DFT results

RbIBr2 (space group R-3m) was studied in GGA-PBEsol, where its average electron effective mass equals 0.72 mₑ.
VZr2Se2S4 (space group C2/m) was studied in HSE06+D3(BJ) (remark: doubtful: the cell isn't fully relaxed), where its calculated energy gap equals 0.33 eV.
HfZr4Cu (space group P4/mmm) was studied in HSE, where its density of states within about 0.2 eV of the Fermi energy equals 0.897 states/eV per atom, its modulus of rigidity (Hill average) equals 49.22 GPa, its Hill-averaged Young's modulus equals 127.0 GPa, its C11 equals 170.9 GPa, its C12 equals 53.07 GPa and its C13 equals 79.24 GPa.
hexagonal tungsten carbide (space group P-6m2) ([0001]–[11-20] shear strain: +6.75%) was studied in HSE, where its calculated energy gap equals 0.00 eV. Measurements on unstrained WC (P-6m2) find a band gap of 0 eV (a metal, no gap).
Within r²SCAN, τ-manganese aluminum (space group P4/mmm) (uniaxial [100] strain of -0.5%) is found to have a lowest optical phonon frequency at Γ (imaginary shown as negative) of 277.9 cm^-1.
Within HSE, wurtzite ZnTe (space group P63mc) (-1.2% biaxial strain in the (0001) plane) is found to have a calculated minimum direct band gap of 2.284 eV. Measurements on ZnTe (P63mc) find a band gap of 2.3 eV (nanostructure, micro-photoluminescence of single nanowires at room temperature).
Within GGA-PBEsol, wolframite nickel tungstate (biaxially strained by +1.5% in the (010) plane, cell otherwise fixed) (remark: not the ground state; without LO-TO splitting) is found to have a highest phonon wavenumber at q = 0 (without LO–TO splitting) of 811 cm^-1. In experiments on unstrained NiWO4 (wolframite, monoclinic, P2/c), the highest zone-centre phonon is 891 cm⁻¹ (powder, Raman).
LiHf2Ti (space group P4/mmm) was studied in HISS, where its C13 equals 43.55 GPa, its C33 equals 69.24 GPa, its C44 equals 48.70 GPa, its νH equals 0.206, its longitudinal wave velocity of the polycrystalline aggregate equals 3.848 km s⁻¹ and its polycrystalline transverse sound velocity equals 2.341 km s⁻¹.
Within SevenNet-0 (machine-learned potential), AgSn4 (space group Ccce) is found to have a modulus of rigidity (Hill average) of 6.11 GPa, a Hill-averaged Young's modulus of 17.53 GPa, a frequency of the highest optical mode at Γ in the computed cell of 121.8 cm^-1, a νH of 0.433, a longitudinal wave velocity of the polycrystalline aggregate of 2.691 km s⁻¹ and a polycrystalline transverse sound velocity of 0.922 km s⁻¹.
Ca7Be (space group P-6m2) was studied in mBEEF (remark: doubtful: it includes the strain energy of another functional's geometry), where its alloy formation energy referenced to the P63/mmc phases of beryllium and calcium equals 277.4 meV per atom.
Within r²SCAN, Lu5ScBi3Te3 (space group Cm) is found to have a formation energy of -1.11 eV atom⁻¹.
Within GFN1-xTB (tight binding), NbWSSe3 (space group P3m1) (biaxially strained by +0.8% in the (0001) plane) (remark: doubtful: it relaxed to a cell whose proportions differ from the given one's by over 8%; without LO-TO splitting) is found to have a highest phonon wavenumber at q = 0 (without LO–TO splitting) of 322 cm^-1.
HgZnSeTe (space group R3m) was studied in GGA-PBEsol (remark: without LO-TO splitting), where its highest phonon wavenumber at q = 0 (without LO–TO splitting) equals 174 cm^-1.
Within DFT-LDA, ordered Hf0.5Zr0.5O2 (space group P-4m2) is found to have a volume of 10.7 Å^3/atom.
Within r²SCAN, SnSi4Ge2C (space group Cm) (biaxially strained by -4.5% in the (001) plane, cell otherwise fixed) (remark: without LO-TO splitting) is found to have a highest phonon wavenumber at q = 0 (without LO–TO splitting) of 804 cm^-1.
KCaSb (space group P4/nmm) was studied in r²SCAN (remark: doubtful), where its hole effective mass (harmonic mean over directions) equals 2.252 mₑ.
Within r²SCAN, Cs2CaCl2I2 (space group I4/mmm) is found to have a mean clamped-ion dielectric constant of 2.843, a direction-averaged n(0) of 1.686 and a refractive index difference ne − no of 0.021.
GdFe2 (space group F-43m) was studied in r²SCAN, where its density of states within about 0.2 eV of the Fermi energy equals 0.832 states/eV per atom, its spin polarization near EF equals -70.98 % and its largest single-site spin moment (m_max) equals 7.756 μB.
Within PET-OMat-S (machine-learned potential), Zr2FeZn (space group P4/mmm) is found to have a formation energy of -0.23 eV atom⁻¹.
SrIr2As2 (space group I4/mmm) was studied in GGA-PBEsol, where its formation energy equals -0.60 eV atom⁻¹.
Mo2RuIr5Al4 (space group I4/mmm) (uniaxial [100] strain of +0.8%) was studied in HSE, where its volume equals 13.7 Å^3/atom.
Within PET-OMAD-S (machine-learned potential), Al2SnSe (space group I-42d) is found to have a modulus of rigidity (Hill average) of 22.44 GPa, a Hill-averaged Young's modulus of 58.32 GPa, a C11 of 68.41 GPa, a C12 of 41.16 GPa, a C13 of 36.93 GPa and a C33 of 69.08 GPa.
Within LAK, BaCrNiAs2 (space group I-4m2) (at p = 12 GPa) (remark: doubtful) is found to have a calculated energy gap of 0.00 eV.
Within r²SCAN, Sr2Cr2OSe2F2 (space group I4/mmm) (at p = 12 GPa) is found to have a density of states within about 0.2 eV of the Fermi energy of 0.216 states/eV per atom, a spin polarization near EF of 84.16 % and a largest single-site spin moment (m_max) of 3.236 μB.